Computed values

Formula, Symmetry, Case, Functional, Computed bandgap energy [eV], expt.
trigonal Sn3S2Se4, "P-3m1, #164", -, HSE06+D3, 1.5, -
tetragonal ZnAgAu2, "P4/mmm, #123", -, rev-vdW-DF2, 0.0, -
chalcopyrite CuBSe2, "I-42d, #122", +1.5% strain applied along the [110] axis, HSE06, 2.4, -
tetragonal Mo3Ti2Ta, "P4/mmm, #123", -, TPSS, 0.0, -
monoclinic AuCaO2, "C2/m, #12", -, HSE06, 2.3, -
monoclinic Al4MoTi3, "C2, #5", -, r2SCAN+SOC, 0.0, -
SrZnAsF, P4/nmm, -, HSE06, 1.5, -
trigonal ZnGeS2, "P3m1, #156", same cell size and shape as ZnGeSe2, revM06, 3.4, -
orthorhombic VTi2Ge2Si4, "C222, #21", -, LDA, 0.0, -
tetragonal Cd3Mg3S4Se2, "P4mm, #99", -, GW (G₀W₀@HSE06), 1.9, -
tetragonal PtPd2Mn, "P4/mmm, #123", -, HSE06, 0.0, -
Ba4Ag, Pm-3m, -, HSE06, 0.0, -
tetragonal K2TeBr4, "I4/mmm, #139", -, RS-DDH, 3.7, -
hexagonal Ga3Cu2Ca, "P6/mmm, #191", -, HSE03, 0.0, -
orthorhombic Be2C3, "Pnnm, #58", -, HSE06, 1.8, -
hexagonal CuAgLa2Si2, "P-6m2, #187", -, HSEsol+SOC, 0.0, -
monoclinic Mo5NbZr2, "C2/m, #12", same cell size and shape as Ti2NbMo5, HSE06, 0.0, -
monoclinic Bi2SrO4, "C2/m, #12", "(100) biaxial strain, ε = +1.5%", PBE0+SOC, 4.3, -
tetragonal ordered YOCl0.5I0.5, "P4mm, #99", -, PBEsol, 3.5, -
wurtzite BP, P63mc, "+1.5% biaxial strain in the (10-10) plane, other dimensions held", HSE06, 1.8, "unstrained BP (zinc blende, F-43m): band gap 1.97 eV (single crystal, 298 K, indirect, electroluminescence)"
triclinic Mg6S3OSe2, "P1, #1", -, PBEsol, 2.1, -
rhombohedral AuYSe2, "R-3m, #166", same cell size and shape as YAuS2, HSE06, 2.2, -
rhombohedral ZrTeHI, "R3m, #160", -, BEEF-vdW, 1.4, -
orthorhombic TeSe3O8, "Ama2, #40", -1% strain applied along the [010] axis, DSH, 5.8, -
tetragonal InAuPt2, "P4/mmm, #123", -, HISS, 0.0, -
rhombohedral Al2CuBa, "R-3m, #166", same cell size and shape as BaPtAl2, HSE06, 0.0, -
monoclinic CoAl3Ca4O10, "C2, #5", -, HSE06, 2.5, -
tetragonal NbSrNO2, "P4mm, #99", shear strain of +3% between the [100] and [001] directions, WC, 1.5, "unstrained NbSrNO2 (alloy, I4/mcm): band gap 1.9 eV (optical absorption edge)"
cubic KPN2, "Fd-3m, #227", -, PBEsol0, 4.5, -
FeNi3Al4, P4/mmm, +1.2% biaxial strain in the (100) plane, HSE06, 0.0, -
TiV2, I4/mmm, -, HSE06, 0.0, -
rhombohedral Bi2PdSrO6, "R3, #146", -, DSH, 2.7, -